Calculated properties

Formula, Symmetry, System, Theory, Remark, Result, expt.
LiNO2, Imm2, -, r²SCAN+D4, -, computed band gap 2.50 eV, -
K4TiWP4, I222, -, DFT-HSE06, -, computed band gap 0.94 eV, -
Li3Cu2Si, P-3m1, -, r²SCAN+rVV10, -, formation enthalpy -0.15 eV atom⁻¹, -
Nd2Ti2O5S2, I4/mmm, -, DFT-r2SCAN, without LO-TO splitting, highest Γ-point phonon frequency 887 cm-1, -
HgZnPO4, P-1, -, "HSE06, on the structure from r²SCAN", -, HSE06 electronic dielectric constant 2.96, -
K3NaCl4, P4/mbm, -, DFT-r2SCAN, -, magnetization M 0.00 Bohr magnetons per atom, -
Li2Hg2GePo5, C2, -, DFT-HSE06, -, magnetization M 0.00 Bohr magnetons per atom, -
LaRu6Pd2Ga8, I4/mmm, -, "a learned potential, quasi-harmonic to first order, on a structure that the potential relaxed and DFT didn't", -, MLIP-predicted c-axis CTE at 300 K 16.5 ppm/°C, -
chalcopyrite-type ZnSiP2, -, -, DD-r²SCANH with spin-orbit coupling, -, computed band gap 2.06 eV, band gap = 2.07 eV (experimental pseudodirect gap quoted from Landolt-Börnstein)
CsK2, P6/mmm, -, DFT-r2SCAN, -, ρ 1.28 g/cm3; cohesive energy 0.78 eV atom⁻¹, -
RbRhP, P4/nmm, -, DFT-r2SCAN, -, ρ(300 K) for 8 nm × 8 nm wire from r2SCAN 32.3 μΩ·cm, -
InGa2AsTe3, Cm, -, r²SCAN+rVV10, -, formation enthalpy -0.37 eV atom⁻¹, -
RbK2P, Fm-3m, "temperature: 600, doping: 21", a constant relaxation time in r²SCAN with spin-orbit coupling, -, "S (p-type, 10²¹ cm⁻³, 600 K, constant τ) 246 μV K⁻¹", -
BaMg3In2, P6/mmm, -, DFT-r2SCAN, -, formation enthalpy -0.28 eV atom⁻¹, -
Pd3Ti2Te4, Cm, -, DFT-PBEsol, -, computed band gap 0.26 eV, -
312 MAX phase Ti3GeC2, -, -, isotropic Eliashberg theory in PBEsol, -, superconducting critical temperature Tc from the isotropic Eliashberg equations 0.0 K, -
Tl3TaSe4, I-43m, -, an optimally tuned hybrid (PBE-based), -, tuned fraction of short-range exact exchange 24.9 %; ⟨r²⟩ − ⟨r⟩² of the Wannier function used for tuning 5.33 Å², -
InSnSbO6, P312, -, DFT-r2SCAN, -, formation enthalpy -1.72 eV atom⁻¹, -
Na3TaO4, I-43m, -, DFT-r2SCAN, -, ρ 5.41 g/cm3; energy relative to competing phases 6 meV/atom; cohesive energy 5.33 eV atom⁻¹, -
ZnICl, Pna2_1, -, DFT-r2SCAN, -, formation enthalpy -1.02 eV atom⁻¹, -
Zr3GaH, Pm-3m, -, PBEsol with the coupling to phonons, -, γ 13.38 mJ/(mol K²), -
La2Yb2Sb3, I-4, -, DFT-PBEsol, -, "mean linear thermal expansion coefficient at 300 K (full QHA, PBEsol) 14.2 ppm/°C; fraction of the positive thermal expansion canceled by negative-Grüneisen modes at 300 K (PBEsol) 0.0 %", -
InGeS3, R-3, -, DFT-HSE06, -, computed direct band gap 2.71 eV, -
schafarzikite-type MnSb2O4, -, -, DFT-r2SCAN, -, ρ 5.27 g/cm3; energy relative to competing phases 9 meV/atom; cohesive energy 4.39 eV atom⁻¹, "density = 5.31 g/cm³ (Pb3O4 type, X-ray density)"